First-principles data

1. Hf1 O6 Si1 Sn1 (P222₁, no. 17), P2221 order with 100% unlike pairs: PBE energy relative to the P2 ordering 1.074 meV atom⁻¹
2. Cs1 La1 O7 Sb2 (P4/mmm, no. 123): SevenNet-l3i5 (machine-learned potential) enthalpy of formation -1.94 eV atom⁻¹
3. tungsten trisulfide (P6/mmm, no. 191), at 3 GPa: PBEsol average volume per atom 26.3 Å3/atom
4. Ga2 Lu1 O6 Y1 (P4/mmm, no. 123): PBE hole effective mass (harmonic mean over directions) 0.797 mₑ
5. Al3 As1 B2 N6 (P3m1, no. 156), at 1.5 GPa: rev-vdW-DF2 volume change -0.963 %
6. thorium brannerite (ThTi₂O₆), +2% uniaxial strain along [001]: r2SCAN average volume per atom 13.0 Å3/atom [experimental value: unstrained ThTi2O6 (C2/m): volume 12.86 Å³/atom (diffraction)]
7. Al1 Cs4 P4 V1 (I222, no. 23): LDA average volume per atom 30.9 Å3/atom
8. Ga1 O3 Y1 (R3c, no. 161): PBE enthalpy of formation -2.64 eV atom⁻¹
9. La2TiCrO7 (Cmc21): r2SCAN theoretical k-mesh bandgap (can be wider than the actual bandgap, values under 0.1 eV given as 0) 0.14 eV
10. VSSe, sheet: LDA (remark: doubtful) work function Φ 5.49 eV
11. zirconium silicon sulfide (P4/nmm, no. 129), -0.5% biaxial strain in the (001) plane: LDA relative change in the (001) interplanar spacing 0.346 %
12. Al1 Hf1 (P6̄m2, no. 187): LAK average volume per atom 20.0 Å3/atom
13. hafnium diselenide (Pa3̄, no. 205), at 2 GPa: r2SCAN theoretical Eg (direct) 0.367 eV [experimental value: HfSe2 (1T, P-3m1) at ambient pressure: smallest direct gap 2.02 eV (reflectivity)]
14. B20 PtAl (P213): PBEsol Poisson's ratio (Hill) 0.324, polycrystalline longitudinal sound velocity 4.938 km s⁻¹, transverse sound velocity vt of the polycrystalline aggregate 2.518 km s⁻¹, θD from the mean sound velocity 345.1 K
15. Mg1 O4 Zn3 (Pmm2, no. 25), -3% biaxial strain in the (001) plane: BLYP wavenumber of the lowest-lying optical phonon at the Brillouin zone centre (negative if imaginary) 87.44 cm⁻¹
16. Mg2SnGeO6 (R3): LDA theoretical Eg (direct) 3.514 eV
17. LaBa2NbO6 (P4/mmm): PBEsol theoretical E_gap 0.00 eV
18. β-NaFeO2-type zinc germanium nitride, -0.5% biaxial strain in the (001) plane: PBE0@PBE theoretical E_gap 3.65 eV [experimental value: unstrained ZnGeN2 (orthorhombic, Pna21): band gap 3.3 eV]
19. Al3 N1 Sb2 (P3m1, no. 156), -1.2% biaxial strain in the (0001) plane: PBE average volume per atom 22.6 Å3/atom
20. γ-triphosphorus pentanitride: revTPSS average electron effective mass 0.80 mₑ
21. α-quartz germanium dioxide, +2.4% biaxial strain in the (0001) plane, other dimensions held: LDA nearest-neighbor distance averaged over all atoms 1.756 Å, distance from oxygen to the closest atom in its first coordination shell 1.756 Å, maximum first-shell O–neighbour separation r_max 1.762 Å
22. Hg3 Na1 O2 (Pmma, no. 51): PBE+D3(BJ) (remark: doubtful) unit-cell parameter b 7.424 Å, c 4.760 Å
23. Mg1 Se2 Zn1 (R3m, no. 160): LDA average volume per atom 23.5 Å3/atom
24. Hf1 N2 Ti1 (Pmmn, no. 59): r2SCAN average volume per atom 10.6 Å3/atom